Task: estimate the PBE result for Pb₂AlNbO₆ in P4/mmm, tetragonal (+1% axial strain in the [110] direction).
Answer: volume 13 Å³ per atom

Q: What does PBE give for LiAlW₂O₈ in P2, monoclinic (under biaxial strain of -0.75% in the (100) plane)?
A: The calculated band gap is 3.1 eV.

Q: What does PBE give for Ga in I-43d (+0.5% biaxial strain in the (111) plane)?
A: The calculated band gap is 0.0 eV.
In experiments on unstrained Ga (Cmce), the band gap is 0 eV (a metal, no gap).

Task: estimate the AM05 result for cubic Ba₂BiTaO₆ (ε = +3% along [111], all other strain components zero).
Answer: energy relative to the unstrained cell 6.616 meV/atom and uniaxial stress, positive in tension 4.343 GPa

Task: estimate the PBE result for NdFeAuSi₃ in P-6m2, hexagonal (remark: doubtful: the average over energy may be far from the value at the Fermi level itself, and can even change the other way).
Answer: density of states within about 0.2 eV of the Fermi level 1.347 states/eV per atom

Q: What does PBE give for β-quartz silicon(IV) oxide?
A: The electron effective mass is 0.52 electron masses.
In experiments on SiO2 (amorphous), the electron mass is 0.5 m_e (film, tunnelling effective mass, thermally grown thin oxide, Fowler-Nordheim tunnelling).

Q: What does MACE-MPA-0 (machine-learned potential) give for TaNbO₅ in P2/m, monoclinic (under biaxial strain of +2.25% in the (001) plane) (remark: doubtful: it relaxed to a cell whose proportions differ from the given one's by over 8%)?
A: The volume is 18 Å³ per atom.

Task: estimate the PBE result for Ti₂PdZn in P4/mmm, tetragonal (under biaxial strain of -2% in the (001) plane).
Answer: density of states within about 0.2 eV of the Fermi level 1.048 states/eV per atom and mean Fermi velocity 2.507 10⁵ m/s

Task: estimate the PBEsol result for GaB₂N₂P in P3m1, trigonal (pressure: 16 GPa).
Answer: volume 9 Å³ per atom

Task: estimate the revPBE result for NiHf₂ in Fm-3m, cubic.
Answer: density of states within about 0.2 eV of the Fermi level 1.536 states/eV per atom

Q: What does AM05 give for ordered Hg₀.₅Zn₀.₅Te in P6₃mc, hexagonal?
A: The formation energy is -0.2 eV per atom.

Q: What does LDA give for graphite (carbon) in P6₃/mmc, hexagonal (under biaxial strain of +3% in the (0001) plane)?
A: The energy relative to the unstrained cell is 58.53 meV/atom and the mean in-plane stress, positive in tension is 34.09 GPa.